First-principles data

revTPSS predicts that WGa3Al3O12 (#146) has an enthalpy of formation of -2.28 eV per atom.
DFT (PBEsol) gives NbSiC2 (#156) an enthalpy of formation of 0.07 eV per atom.
DFT (PBEsol) gives NbSi5C6 (#156) an enthalpy of formation of -0.10 eV per atom.
DFT (LDA) predicts that VTaGe2 (#166) (remark: not the ground state; doubtful: it includes the strain energy of another functional's geometry) has an enthalpy of formation of 0.08 eV per atom.
DFT (LDA) gives HgZn5S6 (#156) an enthalpy of formation of -0.81 eV per atom.
PET-OMat-S (machine-learned potential) gives SnLi2Cu (#225) an enthalpy of formation of -0.20 eV per atom.
DFT (PBEsol) gives hafnium mononitride (HfN) (#186) an enthalpy of formation of -1.44 eV per atom. In experiments on HfN (cubic, Fm-3m), the formation enthalpy is -88.24 kcal/mol.
rSCAN gives HgAl2SiO6 (P-3m1) (remark: doubtful: it includes the strain energy of another functional's geometry) an enthalpy of formation of -2.22 eV per atom.
DFT (PBE) predicts that cubic TaBiBa2O6 has an enthalpy of formation of -2.53 eV per atom.
DFT (r2SCAN) predicts that Sn6CuPd5 (#164) has an enthalpy of formation of -0.41 eV per atom.
DFT (LDA) gives Ag5In (Pmm2) an enthalpy of formation of -0.01 eV per atom.
PBE+U gives Mn2Na2KO4 (#63) an enthalpy of formation of -1.70 eV per atom.
PET-OMat-S+D3(BJ) (machine-learned potential) gives B3Ta3N8 (#6) an enthalpy of formation of -0.59 eV per atom.
SevenNet-l3i5 (machine-learned potential) gives RuNi2Si6 (I4/mmm) an enthalpy of formation of -0.41 eV per atom.
DFT (PBEsol) gives AuAgBr2 (R3m) an enthalpy of formation of -0.13 eV per atom.
PBE+U gives Ni2RbO3 (#2) an enthalpy of formation of -1.11 eV per atom.
DFT (PBE) predicts that CrVN2 (#25) has an enthalpy of formation of -0.85 eV per atom.
LAK gives zinc-blende ZnS (remark: doubtful: it includes the strain energy of another functional's geometry) an enthalpy of formation of -1.10 eV per atom. In the lab, it shows a formation enthalpy of -206 kJ/mol (298 K, thermochemical tables).
PBE+U gives Nb2CoSr3O9 (#5) an enthalpy of formation of -3.04 eV per atom.
RPBE gives NiCoFeMn (#25) (remark: doubtful: it includes the strain energy of another functional's geometry) an enthalpy of formation of 0.05 eV per atom.
rev-vdW-DF2 predicts that ZnPb2SiO5 (P3m1) has an enthalpy of formation of -1.26 eV per atom.
DFT (PBEsol) predicts that GaSc2N3 (#194) has an enthalpy of formation of -1.37 eV per atom.
SevenNet-0 (machine-learned potential) gives ZnCd2Te3 (#164) an enthalpy of formation of -0.27 eV per atom.
SevenNet-0 (machine-learned potential) gives β-tin(II) sulfide (#63) (remark: doubtful: it includes the strain energy of another functional's geometry) an enthalpy of formation of -0.44 eV per atom. Experimentally, SnS (Pnma) has a formation enthalpy of -100 kJ/mol (298 K).